Within DFT (PBEsol), CaGeC2O6 (R-3, No. 148) (same cell size and shape as CaSnC2O6) is found to have a median energy of optical transitions of 7.000 eV.
CuTlS2 (P-4m2, No. 115) was studied in DFT (PBEsol), where its Hill shear modulus equals 22.06 GPa, its Young's modulus (Voigt–Reuss–Hill average) equals 59.63 GPa, its C11 equals 105.2 GPa, its C12 equals 38.04 GPa, its C13 equals 58.16 GPa and its C33 equals 83.78 GPa.
urea phase IV (CH4N2O) was studied in HISS, where its theoretical E_g equals 7.69 eV.
Within r2SCAN+D3(BJ), Y6Rh2Al5GaGe4 (Amm2, No. 38) is found to have a theoretical E_g of 0.00 eV.
tetragonal molybdenum monoboride (uniaxial [001] strain of -4.5%) was studied in r2SCAN+D3(BJ), where its density of states within about 0.2 eV of the Fermi energy equals 0.308 states/eV per atom, its strain-induced change in total energy equals 35.29 meV per atom and its uniaxial normal stress (compression negative) equals -25.80 GPa.
benzene (Pbca, No. 61) was studied in r2SCAN+D3(BJ), where its effective mass of electrons equals 1.68 m_e.
Cs2MnF2I4 (I4/mmm, No. 139) was studied in DFT (r2SCAN), where its formation energy per atom equals -1.77 eV per atom.
CoPt2Cu5 (I4/mmm, No. 139) (same cell size and shape as CoPt2Ni5) was studied in DFT (PBEsol), where its theoretical E_g equals 0.00 eV.
Hg2Cd2S3Te (P4mm, No. 99) was studied in DFT (r2SCAN), where its formation energy per atom equals -0.33 eV per atom.
Within hybrid DFT (HSE06), Ca2MgMoO6 (C2/m) is found to have an optical absorption threshold at 10 per micron of 4.197 eV, a reflectance (589 nm) of 14.38 %, a refractive index n (λ = 589 nm) of 2.222, an extinction coefficient κ (λ = 589 nm) of 0.000, a refractive index n (λ = 193 nm) of 1.667 and an extinction coefficient κ (λ = 193 nm) of 0.728.
Mg4Co (Ibam, No. 72) was studied in WC, where its theoretical E_g equals 0.00 eV.
NbIr (P4/mmm) was studied in DFT (r2SCAN), where its density of states within about 0.2 eV of the Fermi energy equals 0.777 states/eV per atom and its Fermi-surface average of v_F equals 6.415 10⁵ m/s.
Mn3Sn (Fm-3m, No. 225) (uniaxial [001] strain of -4.5%) was studied in PBEsol+SOC (remark: not the ground state; doubtful), where its density of states within about 0.2 eV of the Fermi energy equals 0.716 states/eV per atom, its maximum atom-resolved spin moment equals 2.916 Bohr magnetons and its maximum absolute local orbital moment equals 0.023 Bohr magnetons. As measured, unstrained Mn3Sn (phase not stated) has an ordered moment of 3 μB (for Mn, approximate, non-collinear 120 degree order).
ZrPd (P4/nmm, No. 129) (same cell size and shape as NbPd) was studied in DFT (r2SCAN) (remark: doubtful), where its Fermi-surface average of v_F equals 3.647 10⁵ m/s.
Within DFT (r2SCAN), In4SnC2Se (P-6m2, No. 187) is found to have a formation energy per atom of 0.48 eV per atom.
C6H6BrN (P21/m, No. 11) was studied in r2SCAN+D3(BJ), where its average volume per atom equals 11.0 Å³/atom. In the lab, it shows a volume of 11.43 Å³/atom (120 K, diffraction).
Within DFT (r2SCAN), Mo2Al3 (I4/mmm) (on the lattice of Fe2Al3) (remark: doubtful) is found to have a density of states within about 0.2 eV of the Fermi energy of 0.803 states/eV per atom.
Within rSCAN, MgPd3Cu2 (P-3m1, No. 164) (biaxial ε_∥ = +4.5%, (10-10) plane) (remark: doubtful: the k-mesh, or the interpolation on it, may be too coarse) is found to have a density of states within about 0.2 eV of the Fermi energy of 0.224 states/eV per atom.
In7Te (Fm-3m, No. 225) (uniaxial [111] strain of -1.6%) was studied in HSE12s+SOC (remark: doubtful), where its density of states within about 0.2 eV of the Fermi energy equals 0.406 states/eV per atom.
Pd6Si (P4/mmm, No. 123) (at 2 gigapascals) was studied in OFR2, where its density of states within about 0.2 eV of the Fermi energy equals 0.574 states/eV per atom.
Ba2La2O5 (P21/c, No. 14) was studied in hybrid DFT (HSE06), where its theoretical E_g equals 5.36 eV.
Cd3ZnHg2O6 (C2/c) was studied in DFT (PBEsol), where its theoretical E_g equals 0.71 eV.
Within HISS, Co3PdNi2 (Amm2, No. 38) is found to have a net magnetization of 1.29 μB/atom.
Rh4CuAl5 (P4/mmm, No. 123) (biaxial ε_∥ = -2.4%, (001) plane) was studied in hybrid DFT (HSE06) (remark: doubtful), where its density of states within about 0.2 eV of the Fermi energy equals 0.151 states/eV per atom.